DFT results

HSE06 run on RbMgBi (space group P4/nmm) finished: lattice parameter a = 4.972 angstrom, cell parameter along the c axis = 8.757 angstrom, theoretical density = 4.890 g/cc, nearest-neighbor distance averaged over all atoms = 3.260 angstrom, mean Rb–neighbor distance (13 nearest neighbors) = 4.036 angstrom
MACE-MPA-0 (machine-learned potential) run on V2IrCu (space group #123) finished: C44 = 114.3 GPa, polycrystalline Poisson's ratio ν (Hill average) = 0.317, polycrystalline longitudinal elastic wave velocity v_l = 5.062 km/s, transverse sound velocity v_t of the polycrystalline aggregate = 2.618 km/s, Debye temperature from elastic wave velocities = 366.8 K
HSE06 run on NaAlBiH (space group #186) finished: computed VBM–CBM gap = 1.42 eV
rVV10 run on Ga2Se2S (space group Cm), -3% biaxial strain in the (100) plane finished: frequency of the lowest Γ-point optical mode (negative values denote imaginary frequencies) = 26.85 1/cm
M11 run on Cs2PbZn2S4 (space group #12) finished: computed VBM–CBM gap = 6.93 eV
PBEsol run on beta-Ga2O3 (space group C2/m), -3% biaxial strain in the (001) plane (remark: without LO-TO splitting) finished: highest phonon wavenumber at q = 0 (without LO–TO splitting) = 746 1/cm; vs lab value: unstrained Ga2O3 (beta (monoclinic), C2/m): highest zone-centre phonon = 766.2 cm⁻¹ (single crystal, Raman spectroscopy)
optB88-vdW run on TaPt (space group #129) finished: average volume per atom = 17.0 Å3/atom
HSE06 run on Hf2GaSb3 (space group #115), at 6 GPa (remark: without LO-TO splitting) finished: highest phonon wavenumber at q = 0 (without LO–TO splitting) = 220 1/cm
PBEsol run on Cu3AsTe2Se2 (space group C2) (remark: without LO-TO splitting) finished: highest phonon wavenumber at q = 0 (without LO–TO splitting) = 221 1/cm
HSEsol run on Sc4Au6CuAg (space group #107) finished: density of states within about 0.4 eV of the Fermi energy = 0.269 states/eV per atom
r2SCAN+rVV10 run on Hf2InS (space group #160) finished: E_f = -0.88 eV/atom
r2SCAN-L run on MgZn2O3 (space group Cmc21) finished: computed VBM–CBM gap = 1.88 eV; vs lab value: MgZn2O3 (alloy, P63mc): band gap = 3.99 eV (film, optical transmission)